First-principles data

formula & symmetry & case & experiment & method & remark & atomic volume [Å^3/atom] \\
\hline
Ir2PtPdSi4 & Pm & -3.6% biaxial strain in the (001) plane & - & PET-MAD-S 1.6 (machine-learned potential) & - & 13.9 \\
CsNbO3 & Amm2 & - & CsNbO3 (P21/c): volume 18.67 Å³/atom (diffraction) & MACE-MPA-0 (machine-learned potential) & - & 20.2 \\
W4SSe7 & P3m1 & uniaxial strain ∥ [11-20]: -1% & - & PBE+D3(BJ) & - & 19.4 \\
Au2CuGe3 & P-3m1 & under biaxial strain of +0.75% in the (0001) plane & - & MACE-MPA-0 (machine-learned potential) & - & 19.0 \\
Sr2SnTiO6 & I4/m & - & - & MACE-MPA-0 (machine-learned potential) & - & 12.9 \\
Hg6SeS2Te3 & P31m & - & - & LDA & - & 29.8 \\
Ruddlesden–Popper Sr3Ti2O7 & I4/mmm & - & volume 12.92 Å³/atom (diffraction) & rigid-ion Morse (force field) & - & 13.1 \\
CuAlGeSe4 & I-4 & - & - & PET-MAD-S 1.6 (machine-learned potential) & - & 23.5 \\
BaSrHf2O6 & P4/mmm & uniaxial strain ∥ [110]: -2.4% & - & PET-OMat-S (machine-learned potential) & - & 14.3 \\
VTaSi2 & Pmmm & at a pressure of 20 GPa & - & r²SCAN & - & 13.0 \\
Ba2LaVO6 & C2/m & - & - & SevenNet-0 (machine-learned potential) & - & 15.6 \\
K2NF & P-6m2 & at 5 GPa & - & PET-OMat-S (machine-learned potential) & - & 18.3 \\
Ga2S2Te & I41md & - & - & PBEsol & - & 25.5 \\
Cr3P & I-42m & - & - & PET-OMat-S (machine-learned potential) & - & 11.5 \\
WRu & P-6m2 & - & - & vdW-DF-C09 & - & 14.7 \\
CSiO4 & P-6m2 & - & - & SevenNet-0+D3(BJ) (machine-learned potential) & - & 13.6 \\
Ga3AlO6 & Cm & - & - & CHGNet 0.3.0 (machine-learned potential) & - & 10.7 \\
Cu7In3 & C2 & uniaxial strain ∥ [010]: +2% & unstrained Cu7In3 (P-1): volume 14.67 Å³/atom (diffraction) & PET-OMAD-S (machine-learned potential) & - & 14.3 \\
Sc2Ge2Se2S3 & P3m1 & under biaxial strain of -1% in the (0001) plane & - & r2SCAN+rVV10 & - & 21.4 \\
HfTiO4 & I-4m2 & - & - & MACE-MPA-0 (machine-learned potential) & - & 13.0 \\
VSi3 & Pm-3n & - & - & PBEsol & - & 13.1 \\
GaAlNP & P3m1 & at 3 GPa & - & PET-OMat-S (machine-learned potential) & - & 15.5 \\
Al2AsSb & P3m1 & - & - & r²SCAN & - & 26.1 \\
Ga3AlAs4 & Pmm2 & under biaxial strain of -2% in the (100) plane & - & PBEsol & - & 22.1 \\
Hf2N2S & P-3m1 & - & - & PET-OMat-S+D3(BJ) (machine-learned potential) & - & 14.0 \\
Zn6TeS2Se3 & C2 & - & - & PBE & - & 23.5 \\
hexagonal MnNiGe & P63/mmc & uniaxial strain ∥ [1-100]: +1.5% & - & PBE & - & 12.8 \\
InAuSb2 & P-4m2 & - & - & PET-MAD-S 1.6 (machine-learned potential) & doubtful: it relaxed to a cell whose proportions differ from the given one's by over 8% & 31.8 \\
Ge3Si3N8 & P-6 & uniaxial strain ∥ [0001]: +1% & - & PBE & - & 11.8 \\
CsKF2 & R-3m & - & - & revPBE & - & 24.7 \\
Ni2InSb & P21 & at a pressure of 16 GPa & - & r²SCAN & - & 14.6 \\
Sn4Ge2Se3Te3 & P2/m & - & - & r²SCAN & - & 28.0 \\